Computed values

Ni3Al4 (space group C2/m), (001) surface, 9.1 Å film / LDA (remark: doubtful: it includes the strain energy of another functional's geometry) / surface energy: 1.69 J/m²
ordered Hf0.6Ti0.4Se1.2Te0.8 (space group P3m1) / LDA / density of states within about 0.4 eV of the Fermi level: 0.300 states/eV per atom
BaCa2PAs (space group P4mm), Te substituting for P, 1 in 6 / GGA-PBE / lattice constant a: 5.038 Å / lattice constant c: 7.439 Å / mean distance from the doped site to its 5 nearest neighbours: 3.109 Å / change in volume per atom: 2.898 %
Li3Ga2 (space group R-3m), (0001) surface, 13.8 Å film / r2SCAN+D3(BJ) / calculated band gap: 0.00 eV
rutile titanium dioxide, aluminum at the titanium position (Al_Ti), 1-in-8 doping, with +1.2% equibiaxial strain parallel to (001) / GGA-PBEsol / substitution energy: 2.59 eV
CdHgSeTe (space group P3m1) / GGA-PBEsol (remark: doubtful) / elastic constant C44: 11.38 GPa / Poisson's ratio (Hill average): 0.369 / longitudinal speed of sound in a polycrystal: 3.022 km/s / transverse speed of sound in a polycrystal: 1.375 km/s / elastic Debye temperature: 146.1 K
PdPtHgTe3 (space group C2/m) / optB88-vdW / volume: 25.6 Å³ per atom
In3AlPAs3 (space group P3m1), Sn substituting for In (site 3 of 3), 1 in 12 / GGA-PBEsol / lattice constant a: 4.203 Å / lattice constant c: 13.74 Å / mean distance from the doped site to its 4 nearest neighbours: 2.614 Å / change in volume per atom: 0.641 %
Ga2Al2C3 (space group R-3m), (11-20) surface, 5.0 Å thick / GGA-PBE / ionization energy: 4.71 eV
wurtzite magnesium selenide, (10-10) surface, 7.3 Å thick / HSE06@PBE / ionization energy: 6.95 eV
ordered Mg2Al0.5In0.5B6 (space group Immm) / GGA-PBEsol / volume: 9.5 Å³ per atom
CoNiSi2 (space group Pmc21), (010) surface, 11.5 Å film / GGA-PBEsol / density of states within about 0.2 eV of the Fermi level: 0.492 states/eV per atom
NbWSTe3 (space group P3m1) / rSCAN / density of states within about 0.4 eV of the Fermi level: 0.494 states/eV per atom
epsilon-Ag3Sn (space group Pmmn) / GGA-PBEsol / lattice constant a: 4.787 Å / lattice constant b: 5.923 Å / lattice constant c: 5.124 Å; vs expt.: a = 2.99, c = 4.81 Å (on the paper's own axes)
Li2AgIn (space group F-43m) / GGA-PBEsol / lattice constant a: 6.485 Å; vs expt.: a = 6.58 Å (X-ray powder diffraction)
CoWP (space group Pnma), (001) surface, 10.0 Å thick / GGA-PBEsol / work function: 4.41 eV